Calculated properties

At the DFT-PBEsol level, the (110) surface of rutile titanium(IV) oxide (space group P4₂/mnm) (film 9.7 angstroms in thickness) shows a CBM depth below vacuum of 5.99 eV. When TiO2 (rutile, P42/mnm) is measured, the electron affinity is 3.9 eV (approximate). At the DFT-PBE level, phosphorus substituting for oxygen (P_{O}) in a sheet of NaOH (caustic soda) (doped with 25% phosphorus) shows a total spin moment per cell of 1 Bohr magnetons and a maximum site-projected spin moment of 0.085 Bohr magnetons. According to DFT-r2SCAN, the (100) surface of TaSiAs (space group P4/nmm) (film 5.2 angstroms in thickness) has a work function φ of 4.76 eV. According to DFT (LDA), TaNbWSe2S4 (space group Cm) (remark: doubtful: the average over energy may be far from the value at the Fermi level itself, and can even change the other way) has a DOS near E_F (about ±0.4 eV) of 0.417 states/eV per atom. At the r2SCAN+D3(BJ) level, MoSSe (space group P-6m2) shows a computed largest gap near E_F of 0.652 eV and a computed energy gap between occupied and unoccupied states of 0.652 eV. Experimentally, MoSSe (P3m1) has a band gap of 1.96 eV (film, 1 layer, 13 K, scanning tunnelling spectroscopy). At the DFT-PBEsol level, the (112̄0) surface of ScInCu₂O₄ (space group P3̄m1) (film 4.9 angstroms in thickness) shows an IP of 4.36 eV. According to DFT-HSE06, the (110) surface of zinc-blende SiGe (space group F-43m) (15.8 Å film, hydrogen-capped) has an IP of 4.83 eV. At the HSE06@PBE level, the (0001) surface of ilmenite-type magnesium metastannate (space group R3̄) (film 18.8 angstroms in thickness) shows a computed E_g^dir of 4.623 eV.